potassium indium pyrophosphate [No. 5] was studied in HSE06@PBE, where its calculated band gap equals 5.76 eV.
Within DFT-PBEsol, caesium silver bismuth bromide [No. 225] (under uniaxial strain of -1.5% in the [111] direction) (remark: doubtful) is found to have a mean electron mass of 0.28 m_e.
Within DFT-PBE, Zn2SeTe [No. 38] is found to have a density of 5.942 g/cm³, a mean distance to the nearest neighbour of 2.566 Å, a lattice constant a of 5.234 Å, a lattice constant b of 5.483 Å, a lattice constant c of 6.570 Å and a mean distance from the Zn site to its 5 nearest neighbours of 2.735 Å.
CdInGaO4 [No. 74] (-0.75% (100) biaxial strain) was studied in DFT-PBE, where its longest distance from Cd to its first shell of neighbours equals 2.214 Å and its strain normal to the (100) plane equals 0.741 %.
Within DFT (LDA), CuInSn [No. 107] (remark: doubtful) is found to have a density of states within about 0.2 eV of the Fermi level of 0.488 states/eV per atom and a mean Fermi velocity of 9.638 10⁵ m/s.
Within DFT-PBEsol, Hf2CrN3 [No. 12] (Immm configuration) is found to have a density of 11.84 g/cm³ and a mean distance to the nearest neighbour of 2.152 Å.
Within DFT-r2SCAN, In4Al2As5Sb [Cm] is found to have an energy of formation of -0.39 eV/atom.
Within DFT-PBEsol, a two-dimensional (2D) nanosheet of Hf2ZrS3Se3 is found to have an electron affinity of 5.36 eV.
HfSi2GeO8 [No. 2] was studied in MACE-MPA-0 (machine-learned potential), where its volume equals 9.4 Å³/atom.
Co8SiGe3 [No. 187] was studied in LAK, where its density of states within about 0.4 eV of the Fermi level equals 0.870 states/eV per atom.
Pt2Ir2SiGe3 [No. 6] was studied in MACE-MPA-0 (machine-learned potential) (remark: without LO-TO splitting), where its top optical phonon equals 349 cm-1.
Li3Ge2 [P4/mbm] was studied in DFT-PBE, where its lowest optical phonon at the zone centre (negative if imaginary) equals 76.23 cm⁻¹.
Within DFT-HSE06, a two-dimensional (2D) nanosheet of Sc2SeTe2 (uniaxially strained in-plane by +1%, normal to a shortest lattice vector) is found to have a calculated band gap of 1.45 eV.
Within PBE+U, Li4CrMnO6 [C2/c] is found to have a largest spin moment on one atom of 3.100 μB.
PbMgSSe [P3m1] was studied in PET-MAD-S 1.6 (machine-learned potential), where its volume equals 23.7 Å³/atom.
Within EAM (force field), B2 CoFe [No. 221] (under an applied pressure of 15 GPa) is found to have a volume of 10.6 Å³/atom. Experimentally, CoFe (Pm-3m) at ambient pressure has a volume of 11.66 Å³/atom (diffraction).
MgB2Ge2 [No. 58] was studied in DFT-PBEsol, where its volume equals 15.0 Å³/atom.
Cu2ScGaO4 [No. 164] was studied in DFT-PBEsol, where its mean electron mass equals 0.47 m_e.
Within DFT-PBE, potassium hexabromoselenate(IV) [No. 225] (under uniaxial strain of -1% in the [110] direction) is found to have an energy relative to the unstrained cell of 0.190 meV/atom and a uniaxial stress, positive in tension of -0.160 GPa.
Hf3ZrO8 [No. 115] was studied in DFT-PBEsol, where its density equals 9.537 g/cm³, its mean distance to the nearest neighbour equals 2.068 Å, its lattice constant a equals 3.570 Å, its lattice constant c equals 10.31 Å and its mean distance from the Zr site to its 4 nearest neighbours equals 2.073 Å.
Sc2GaN3 [No. 139] (under uniaxial strain of -3.6% in the [001] direction) was studied in AM05, where its calculated band gap equals 0.31 eV.
Within DFT (LDA), Sr2HfSnO6 [No. 83] is found to have a calculated smallest direct gap of 3.999 eV.
Within DFT-r2SCAN, FeAsI [No. 31] is found to have an energy of formation of 0.12 eV/atom.
LuFe2SiC [No. 63] was studied in DFT-PBE, where its energy of formation equals -0.55 eV/atom.
Within DFT-PBEsol, IrCo2Ni [No. 166] (keeping the FeCo2Ni lattice) is found to have a calculated band gap of 0.00 eV.
Co2GeSi [Pmma] (on the lattice of Pt2GeSi) was studied in DFT-PBE, where its net moment equals 0.38 μB/atom.
IrCo [No. 166] was studied in DFT-PBEsol, where its lattice constant a equals 2.633 Å, its lattice constant c equals 12.46 Å, its density equals 16.73 g/cm³, its mean distance to the nearest neighbour equals 2.573 Å, its shortest distance from Ir to its first shell of neighbours equals 2.573 Å and its longest distance from Ir to its first shell of neighbours equals 2.633 Å.
Pb2SiC [No. 8] was studied in DFT-r2SCAN, where its energy of formation equals 0.47 eV/atom.
Co3NiFe8 [Pm-3m] was studied in PET-OMat-S (machine-learned potential), where its volume equals 13.6 Å³/atom.
half-Heusler MgAuSn [No. 216] (under an applied pressure of 4.5 GPa) was studied in PBE+D3(BJ), where its volume equals 21.3 Å³/atom. When MgAuSn (F-43m) at ambient pressure is measured, the volume is 21.95 Å³/atom (diffraction).
Within MACE-MPA-0 (machine-learned potential), MnFeCo [No. 42] is found to have an energy of formation of 0.02 eV/atom.
Within DFT-PBEsol, Ti2N2S [No. 36] (under an applied pressure of 4 GPa) is found to have a calculated band gap of 1.39 eV.